Simulation summary

crystal & symmetry & case & theory & remark & result & experimental value \\
\hline
Ta$_{3}$NbC$_{4}$ & Pm$\bar{3}$m & - & r2SCAN & - & volume 11.1 Å³ per atom & - \\
In$_{4}$GaP$_{3}$As$_{2}$ & Cm & neutral P-on-As antisite defect (site 2 of 2), pure-element reservoirs, 30-atom supercell & PBE+D4 & doubtful: it includes the strain energy of another functional's geometry & defect formation energy -0.10 eV & - \\
diamond (carbon) & - & (110) facet, H-terminated 3.8 Å slab & r2SCAN & - & surface energy relative to the bulk and H2 molecules -0.792 J/m² & - \\
MgCdZn$_{2}$O$_{4}$ & Pmm2 & -3% (100) epitaxial strain, {100} in tetragonal indexing & LDA & - & lattice constant a 3.373 Å; lattice constant b 6.398 Å; lattice constant c 4.461 Å & - \\
Pt$_{2}$Au & C2/c & - & LAK & - & density of states within about 0.4 eV of the Fermi level 1.083 states/eV per atom & - \\
MnNiAs2O6 & R3m & - & PBEsol & - & elastic Debye temperature 452.7 K & - \\
Na$_{2}$MnTa$_{3}$O$_{8}$ & R3m & - & r2SCAN & - & net moment 0.14 μB per atom & - \\
BaIn2SiGe & I4mm & neutral Ge vacancy, 25-atom cell & r2SCAN & - & density of states within about 0.4 eV of the Fermi level 0.381 states/eV per atom & - \\
GaAl3As4 & P2/m & Pb substituting for Al (site 3 of 3), 1 in 12 & PBE & - & lattice constant a 6.180 Å; lattice constant b 3.837 Å; lattice constant c 6.609 Å; mean distance from the doped site to its 6 nearest neighbours 2.877 Å; change in volume per atom 3.248 % & - \\
Si$_{2}$GeP$_{3}$ & - & two-dimensional (2D) nanosheet & r2SCAN & doubtful: the result may have an error that comes from the set-up or the analysis & ionization potential 5.99 eV & - \\
Zn$_{2}$GaAl$_{3}$O$_{8}$ & R$\bar{3}$m & neutral Zn vacancy, pure-element reservoirs, 28-atom supercell & BLYP & - & defect formation energy 6.29 eV & - \\
delta-titanium mononitride & - & (110) facet, thickness t = 8.9 Å & PBEsol & - & surface energy 2.95 J/m² & - \\
HfTiSe$_{2}$Te$_{2}$ & P2/m & I dopant on a Se site, 1 of 8 replaced & optB88-vdW & - & density of states within about 0.4 eV of the Fermi level 0.343 states/eV per atom & - \\
In$_{4}$Al$_{3}$GaO$_{12}$ & R3 & - & PBE+D3 & - & mean electron mass 0.24 electron masses & - \\
GaAl$_{2}$As$_{3}$ & I$\bar{4}$m2 & (100) facet, thickness t = 10.1 Å & PBEsol & - & mean distance to the nearest neighbour 2.447 Å; distance between the film's outermost nuclei 8.527 Å; shortest distance between two atoms 2.425 Å & - \\
Hf2ZrSe6 & R-3 & - & r2SCAN+D3(BJ)-ATM & - & volume 25.6 Å³ per atom & - \\
CdInAlO$_{4}$ & Imma & - & r2SCAN & doubtful & hole mass (harmonic mean over directions) 1.438 m_e & - \\
ZnSe & I-4m2 & - & BLYP & - & volume 25.3 Å³ per atom & ZnSe (F-43m): volume = 22.55 Å³/atom (diffraction) \\
OsRhAl2 & Fm-3m & (110) surface, 4.2 Å film & r2SCAN+SOC & doubtful: it includes the strain energy of another functional's geometry & surface energy 2.60 J/m² & - \\
NiAs-type palladium antimonide & - & (11$\bar{2}$0) facet, thickness t = 8.2 Å & revPBE & - & calculated band gap 0.00 eV & bulk PdSb (B8_1, P63/mmc): band gap = 0 eV (a metal, no gap) \\
IrPtGeSi & P2$_{1}$/m & - & PBE & - & density of states within about 0.2 eV of the Fermi level 0.156 states/eV per atom & - \\
α-germanium monoselenide & Pnma & two-dimensional (2D) nanosheet, 4 ML & r2SCAN+rVV10 & - & calculated smallest direct gap 1.091 eV & GeSe (Pnma): smallest direct gap = 1.52 eV (nanostructure, 4 layers, diffuse reflectance) \\
lead diiodide & P6$_{3}$mc & two-dimensional (2D) nanosheet, 3 ML & PBE+D3(BJ) & - & ionization potential 6.18 eV & - \\
TeSe$_{7}$ & Pm$\bar{3}$m & - & LDA & doubtful: it includes the strain energy of another functional's geometry & energy of formation 0.09 eV per atom & - \\
Ga$_{2}$Al$_{3}$P$_{4}$As & Cm & neutral Ga-on-P antisite defect (site 3 of 4), 30-atom simulation cell & PBEsol & doubtful: the moment doesn't fit the electron count, so bands are partly filled on this k-mesh & calculated widest gap near the Fermi level 0.526 eV; calculated gap between filled and empty levels 0.000 eV & - \\
LaScTe & P4/nmm & (100) surface, 11.1 Å film & MACE-MPA-0 (machine-learned potential) & - & surface energy 0.73 J/m² & - \\
Ga2CS & R3m & (11-20) surface, 7.0 Å film & PBE+D3(BJ) & - & ionization potential 5.24 eV & - \\
Bi2ScSbSe2Te4 & Pm & sheet, 1 layer & MS2 & doubtful: it includes the strain energy of another functional's geometry & energy of formation -0.48 eV per atom & - \\
2H-tantalum(IV) sulfide & P6$_{3}$/mmc & - & PW91 & doubtful: it includes the strain energy of another functional's geometry & energy of formation -1.06 eV per atom & formation enthalpy = -354 kJ/mol (powder, Kubaschewski's thermochemical tables) \\
Be$_{2}$Cd$_{2}$HgTe$_{5}$ & Cm & - & LDA & - & calculated widest gap near the Fermi level 0.499 eV; calculated gap between filled and empty levels 0.499 eV & - \\
Al$_{4}$PAs$_{3}$ & Cm & - & PBE & - & lowest optical phonon at the zone centre (negative if imaginary) 77.23 cm⁻¹ & - \\
InGaAsSb & R3m & - & PBE & - & volume 29.8 Å³ per atom & - \\